DFT results

When rhombohedral ZnTe (space group #160) is calculated with DFT-HSE06, the calculated E_gap is 2.25 eV. In the lab, ZnTe (F-43m) shows a band gap of 2.39 eV (2 K).
When rhombohedral RbBiS₂ (space group #160) is calculated with GW (G0W0 from HSE06), the calculated E_gap is 2.34 eV. In the lab, RbBiS2 (R-3m) shows a band gap of 1.36 eV (300 K, thermal gap).
When orthorhombic Ti₃Co (space group #71) (+3% shear deformation between [100] and [001]) is calculated with DFT-HSE06, the calculated E_gap is 0.00 eV. When unstrained Ti3Co (phase not stated) is measured, the band gap is 0 eV (a metal, no gap).
When infinite-layer SrCuO₂ (space group #123) (+4.5% shear deformation between [110] and [001]) is calculated with r²SCAN+rVV10, the calculated E_gap is 0.00 eV. As measured, unstrained SrCuO2 (phase not stated) has an optical gap of 1.8 eV.
When rhombohedral SnGe₂Sb₂Te₆ (space group #160) (under 2 GPa pressure) is calculated with DFT-HSE06, the calculated E_gap is 0.00 eV.
When tetragonal ZrAgGa₅ (space group #123) is calculated with DFT-HSE06, the calculated E_gap is 0.00 eV.
When orthorhombic InGaPAs (space group #25) (-2.4% uniaxial deformation along [001]) is calculated with DFT-HSE06, the calculated E_gap is 1.21 eV.
We ran evGW@r²SCAN on cubic LiHfPtAl (space group #216) and found that its calculated E_gap is 1.94 eV.